RuIr2Co in C2/m, +1.6% biaxial strain in the (001) plane, other dimensions held by WC → net spin moment 0.35 Bohr magnetons per atom
ordered Sn0.25Si0.75C in Amm2, uniaxial [100] strain of +0.8% by DFT-PBEsol → cell volume per atom 11.7 Å^3/atom
τ-MnAl in P4/mmm by DFT-PBE → C12 45.89 GPa, C13 101.6 GPa, C33 144.6 GPa, C44 122.0 GPa, largest local spin magnetic moment μ_spin 2.361 μB, isotropic Poisson ratio (VRH) 0.239 [observed: MnAl (τ, P4/mmm): ordered moment 1.94 μB (for Mn)]
orthorhombic silicon(IV) sulfide by DFT (LDA) (remark: doubtful: it includes the strain energy of another functional's geometry) → enthalpy of formation -0.73 eV per atom [observed: formation enthalpy -250.6 kJ/mol (298 K)]
Zr2HfCN2 in I4mm by MACE-MPA-0 (machine-learned potential) → incompressibility 261 GPa
Zn3STe2 in C222, (001) in-plane biaxial strain of +2.4% by MACE-MPA-0 (machine-learned potential) → strain energy Es 5.540 meV atom⁻¹, average of the two in-plane principal stresses (tension taken as positive) 1.386 GPa
rock-salt SrO in Fm-3m by DFT (LDA) → cell volume per atom 16.4 Å^3/atom [observed: volume 17.19 Å³/atom (298 K, diffraction)]
CdSnS2 in I4/mcm by DFT-PBEsol (remark: doubtful) → cell parameter a 8.307 Å
Co7Zr4Ge6 in Im-3m, uniaxial [001] strain of +3% by MACE-MPA-0 (machine-learned potential) → strain energy Es 8.284 meV atom⁻¹, σ_uniaxial (tensile > 0) 6.031 GPa
SiGe2N4 in P21/m, +6.75% [001]/[010] shear strain by HSE06@PBE → calculated band gap 4.17 eV
cubic perovskite monostrontium ruthenate by DFT-PBE → near-Fermi-level density of states (DOS, window half-width ≈ 0.2 eV) 0.520 states/eV per atom, spin polarisation of the electronic states near the Fermi level 4.51 %, largest local spin magnetic moment μ_spin 1.032 μB [observed: SrRuO3 (perovskite, Pnma): ordered moment 1.4 μB (for Ru, neutron diffraction)]
MnTiPb2O6 in P4/mmm, uniaxial [110] strain of -1.6% by DFT (LDA) → near-Fermi-level density of states (DOS, window half-width ≈ 0.2 eV) 0.153 states/eV per atom, spin polarisation of the electronic states near the Fermi level 81.37 %, largest local spin magnetic moment μ_spin 2.534 μB, strain energy Es 2.583 meV atom⁻¹, σ_uniaxial (tensile > 0) -4.436 GPa